DFT results

Experimentally, unstrained SrIn2O4 (Pnma) has a volume of 13.10 Å³/atom (diffraction). DFT (r2SCAN) gives calcium ferrite-type SrIn2O4 (+1.2% uniaxial strain along [001]) a mean atomic volume of 13.4 Å^3/atom.
r2SCAN+SOC predicts that AuGeAs2 (C2/m, monoclinic) (+1% biaxial strain in the (100) plane) has a mean atomic volume of 20.5 Å^3/atom.
hybrid DFT (HSE06) gives Fr2Ga2P2O (C2/m, monoclinic) a mean atomic volume of 26.2 Å^3/atom.
r2SCAN+SOC predicts that NbWCN (I41md) has a mean atomic volume of 10.8 Å^3/atom.